Computed values

* GdSnTe (gadolinium tin telluride) (P4/nmm, tetragonal): r2SCAN+rVV10 volume per atom 28.3 Å³ per atom
* CuRuO4 (copper ruthenium oxide) (Cmmm, orthorhombic): hybrid DFT (HSE06) volume per atom 10.3 Å³ per atom
* palmierite-type Ba3O8V2: DFT (r2SCAN) volume per atom 15.9 Å³ per atom [observed: volume 15.88 Å³/atom (diffraction)]
* NiRhBe2 intermetallic (Fm-3m, cubic): DFT (r2SCAN) volume per atom 9.6 Å³ per atom
* La2(CN2)NCl (Cmmm): DFT (r2SCAN) volume per atom 18.2 Å³ per atom [observed: volume 18.23 Å³/atom (293 K, diffraction)]
* Sc2HfSe4 (scandium hafnium selenide) (Cmmm, orthorhombic): DFT (r2SCAN) volume per atom 22.5 Å³ per atom
* InSe (indium selenide) (Pnnm, orthorhombic): r2SCAN+rVV10 volume per atom 26.5 Å³ per atom
* Cs2PdAg2 (R-3m): DFT (r2SCAN) volume per atom 43.1 Å³ per atom
* Heusler InMnPd2: DFT (r2SCAN) volume per atom 16.2 Å³ per atom
* TmAsSe (P4/nmm): r2SCAN+rVV10 volume per atom 21.1 Å³ per atom
* Rb3ErO3 (rubidium erbium oxide) (C2/m, monoclinic): r2SCAN+rVV10 volume per atom 23.0 Å³ per atom
* La2InGe2 (P4/mbm): r2SCAN+rVV10 volume per atom 26.1 Å³ per atom